Simulation summary

SrO2, (100) film, about 10 Å thick, with S for the outermost O | DFT-HSE06 | calculated minimum direct energy gap: 3.249 eV
AgBiOSe (space group P4/nmm), (101)-oriented surface, film 3.7 angstroms in thickness | HSEsol+SOC | calculated minimum direct energy gap: 1.488 eV
alpha-Rb2Te (space group Pnma), (010) surface, 5.5 Å film | DFT-HSE06 | calculated minimum direct energy gap: 2.063 eV
NaYTl2Cl6 (space group R-3), (11-20)-oriented surface, film 15.0 angstroms in thickness | DFT-HSE06 | calculated minimum direct energy gap: 4.778 eV
Hf3PtS8 (space group P2/m), 2D slab, 2 monolayers | DFT (LDA) | calculated minimum direct energy gap: 1.168 eV
GeGaSbSe (space group P3m1) | HSE12 (remark: doubtful: the result may owe much to the strain of another method's geometry) | calculated minimum direct energy gap: 1.232 eV | harmonic average of the effective mass of holes over crystal directions: 0.383 mₑ
SnTaNbO6 (space group Cm), (010)-oriented surface, film 3.8 angstroms in thickness | DFT-HSE06 | calculated minimum direct energy gap: 4.192 eV
Cs2KRhCl6 (space group Fm-3m) | r2SCAN+SOC | calculated minimum direct energy gap: 2.009 eV
NaBaHgBi (space group F-43m) | PBEsol+D3(BJ) | calculated minimum direct energy gap: 0.735 eV
As2O3 (space group C2), sheet, 2 layers | HSE12s | calculated minimum direct energy gap: 5.478 eV; vs measured: bulk As2O3 (monoclinic, P21/c): band gap = 4.0 eV
orthorhombic-I HfO2 (space group Pbca), (010) surface, 10.0 Å film | HISS+SOC | calculated minimum direct energy gap: 6.170 eV; vs measured: bulk HfO2 (monoclinic, P21/c): smallest direct gap = 5.61 eV (powder, 300 K, diffuse reflectance)
Pb5CdS6 (space group C2/m), (100)-oriented surface, film 10.1 angstroms in thickness | DFT-r2SCAN | calculated minimum direct energy gap: 1.300 eV